compound, space group, system, functional, remark, E_vac − EF [eV], measured
B31 nickel monosilicide, -, "(001) face, d_slab = 8.4 Å", DFT-LDA, -, 4.55, NiSi (Pnma): work function = 4.84 eV (approximate value)
CK4SeZn, No. 160, "(11-20) face, d_slab = 13.8 Å", GGA-PBEsol, doubtful, 1.57, -
ordered TiSi0.5Ge0.5, No. 12, "(010) face, d_slab = 5.5 Å", GGA-PBEsol, -, 4.12, -
CoNiSi2, No. 31, "(100) face, d_slab = 7.9 Å", vdW-DF-C09, -, 4.53, -
TiW, No. 65, "(100) face, d_slab = 7.8 Å", r²SCAN+SOC, -, 3.80, -
AgAl3, No. 221, "(111) face, d_slab = 14.1 Å", GGA-PBE, -, 4.06, -
CNNbTa, No. 160, "(11-20) face, d_slab = 4.7 Å", GGA-PBEsol, -, 4.19, -
rhombohedral graphite (C), R-3m, "sheet, 3 layers", r²SCAN+rVV10, doubtful, 4.36, "C (graphene, P63/mmc): work function = 4.6 eV (monolayer)"
alpha-tungsten silicide, -, "(001) face, d_slab = 15.6 Å", AM05, -, 4.47, WSi2 (I4/mmm): work function = 4.62 eV
InSb (indium monoantimonide), No. 129, "isolated sheet, number of layers: 3", PBE+D3(BJ), -, 4.64, "InSb (zinc blende, F-43m): work function = 4.77 eV"
CGaTa2 MAX phase, No. 194, "(11-20) face, d_slab = 6.2 Å", GGA-PBEsol, -, 3.87, -
vaesite (nickel disulphide), -, "(001) face, d_slab = 5.5 Å", GGA-PBEsol, -, 5.10, -